Computed values

When Pb2BiTe4 (R-3m) (compare: mixture) is calculated with BEEF-vdW, the DFT formation energy E_form (BEEF-vdW) is -0.254 eV per atom, the BEEF-vdW ensemble spread in E_form is 0.051 eV per atom, the ensemble uncertainty of the reaction energy for formation from the competing phases is 18 meV atom⁻¹ and the ensemble probability of stability against decomposition into its competing phases is 0.0 %.
We ran r²SCAN on CaPr2Pt2 (R-3) and found that its V/N is 26.3 A^3/atom.
When vacancy (CN = 4 site) neighboring Ti (HfO2 host, Δμ(O) = −4 eV) is calculated with VASP (HSE06 single points, Freysoldt) (remark: Fermi level 2 eV below the conduction edge), the formation energy E_f is 2.48 eV.
We ran PBEsol Born-Oppenheimer dynamics with relativistic knock-on kinematics on knock-on displacement of Hg in GaP at a strain of −2% and found that its minimum electron energy for atomic displacement is 433 keV.
When ordered CsI0.25Cl0.75 (Im-3m) is calculated with r2SCAN+rVV10, the calculated band gap is 5.09 eV.
When BaPtGe3 (I4mm) is calculated with PBE, the magnetization M is 0.00 μB/atom.
When the (112) surface of PbS2 (I4/mcm) is calculated with r2SCAN+rVV10, the surface energy is 0.41 J m-2.
When tetragonal lithium metaborate is calculated with r²SCAN, the ρ is 2.89 g cm⁻³, the decomposition energy (negative if stable) is -17 meV atom⁻¹ and the cohesive energy Ec is 5.89 eV per atom. In experiments on LiBO2 (P21/c), the density is 2.223 g/cm³ (298 K).
We ran r²SCAN on ordered MgPtSn0.5Si0.5 (I-42d) and found that its ρ is 8.53 g cm⁻³, its decomposition energy (negative if stable) is 81 meV atom⁻¹, its cohesive energy Ec is 4.46 eV per atom and its density of states at the Fermi level is 0.40 per eV per atom.
When Ca2Rh5B4 (Fmmm) is calculated with r²SCAN, the ρ is 7.08 g cm⁻³, the decomposition energy (negative if stable) is 4 meV atom⁻¹, the cohesive energy Ec is 5.80 eV per atom and the density of states at the Fermi level is 0.38 per eV per atom.
We ran r²SCAN on tetragonal Ruddlesden-Popper Sr3Hf2O7 and found that its shear modulus of elasticity is 86 GPa and its Young's modulus E is 216 GPa.
When YTaON2 (Cmcm) is calculated with r²SCAN, the magnetization M is 0.00 μB/atom.
When Rh3Ta in the L1_2 structure at tantalum richness 0.15 is calculated with our DFT code (PBE, five facets), the mean surface energy ⟨γ⟩ is 2.29 J m-2, the work function variability is 315 meV and the average surface stress is 2.10 N/m.
We ran DD-r2SCANH with spin-orbit coupling on TlVO2(TeO3) (Pna21) and found that its lowest direct band-to-band transition energy minus band gap in DD-r2SCANH is 0.02 eV.
We ran our DFT code (PBEsol) on MoS2: monolayer MoS2 with 1 Mo, 1 N and 2 O added, and 2 S removed, structure 2edee8 and found that its net change in energy since the start is -1.04 eV.
We ran r²SCAN on a GeSi6C7(010) slab (Cmc2_1) and found that its ionization potential (semilocal DFT) is 5.44 eV and its E_vac − E_CBM (semilocal DFT) is 2.92 eV.
When CaYSi4N7 (P63) is calculated with DD-r2SCANH with spin-orbit coupling, the lowest direct band-to-band transition energy minus band gap in DD-r2SCANH is 0.35 eV.
We ran r²SCAN on Mg2Zr (P4/nmm) and found that its ρ is 3.42 g cm⁻³, its decomposition energy (negative if stable) is 2 meV atom⁻¹, its cohesive energy Ec is 3.05 eV per atom and its density of states at the Fermi level is 0.45 per eV per atom.
When bismuth selenoiodide (P3m1) is calculated with HSE06, the calculated smallest direct gap is 1.68 eV. Measurements on BiSeI (Pnma) find a smallest direct gap of 1.39 eV (film, room-temperature photoluminescence peak).
We ran r²SCAN on PrNiH3 (Cmcm) and found that its V/N is 10.7 A^3/atom.
When ThOs2 (Fd-3m) is calculated with r²SCAN, the ρ is 17.86 g cm⁻³, the cohesive energy Ec is 7.58 eV per atom and the density of states at the Fermi level is 0.757 per eV per atom.
We ran PBE on the (110) surface of Ba3Pb5 (Cmcm) and found that its E_vac − EF is 2.92 eV.
We ran RPBE against the same mixture on Au3P2 (R-3m) (compare: mixture) and found that its RPBE energy relative to the mixture of competing phases is 67 meV atom⁻¹.
We ran HSE06+D3 on PbSiF6 (R-3m) and found that its calculated smallest direct gap is 7.94 eV, its ρ is 6.02 g cm⁻³ and its decomposition energy (negative if stable) is -53 meV atom⁻¹.